Computed values

| Crystal | Symmetry | System | Functional | Remark | Result | measured |
|---|---|---|---|---|---|---|
| scheelite-type zirconium germanate | - | - | DFT (PBE) | - | ΔH$_{f}$ -2.53 eV atom⁻¹ | - |
| As2 B5 P3 | R3m | - | PET-OMAD-S (machine-learned potential) | - | average volume per atom 12.4 Å³/atom | - |
| Ga4 S2 Se1 Te1 | - | 2D form, +1% in-plane biaxial strain | DFT (PBEsol) | doubtful | ionization energy 5.71 eV | - |
| La1 Sm1 | R$\bar{3}$m | - | PET-OMat-S (machine-learned potential) | - | Voigt–Reuss–Hill shear modulus 13.49 GPa; aggregate Young's modulus Y (VRH) 34.68 GPa; elastic stiffness coefficient c$_{11}$ 50.07 GPa; elastic stiffness coefficient c$_{12}$ 18.16 GPa; elastic stiffness coefficient c$_{13}$ 14.31 GPa; elastic stiffness coefficient c$_{33}$ 49.37 GPa | - |
| Ge2 Se3 Sn2 Te1 | P4/mmm | 2 GPa | DFT-LDA | - | average volume per atom 23.9 Å³/atom | - |
| Al1 Cu1 | R$\bar{3}$m | - | revPBE | - | DOS within ~0.2 eV of E$_{F}$ 0.322 states/eV per atom; Fermi velocity averaged over the Fermi surface 9.440 10⁵ m/s; intraband plasma frequency ω$_{p}$ (isotropic average) 8.278 eV; in-plane Drude plasma frequency 8.673 eV; free-carrier plasma energy in the c direction 7.424 eV; direction-averaged ρλ 7.808 10⁻¹⁶ Ω m² | - |
| Co8 Nb2 Ta1 Ti1 | R3m | under biaxial strain of -1.5% in the (0001) plane | DFT (PBEsol) | - | DOS within ~0.4 eV of E$_{F}$ 1.407 states/eV per atom; strain-induced change in total energy 9.272 meV atom⁻¹; average in-plane stress (tensile positive) -8.109 GPa | - |
| Au1 Pd1 | R$\bar{3}$m | under biaxial strain of -1.5% in the (10$\bar{1}$0) plane | PET-OMAD-S (machine-learned potential) | - | average volume per atom 15.5 Å³/atom | - |
| NaScO2 | I41/amd | at 3 GPa | DFT (PBEsol) | - | average volume per atom 11.0 Å³/atom | NaScO2 (R-3m) at ambient pressure: volume = 11.77 Å³/atom (diffraction) |
| B3 Ga2 P5 | Imm2 | - | PET-OMAD-S+D3(BJ) (machine-learned potential) | - | average volume per atom 14.1 Å³/atom | - |
| NaTi2O3 | P-3m1 | - | DFT-LDA | - | DOS within ~0.2 eV of E$_{F}$ 0.342 states/eV per atom | - |
| Rb2NaInF6 | Fm-3m | - | optB88-vdW | doubtful | hole conductivity effective mass (directional harmonic mean) 3.451 m₀ | - |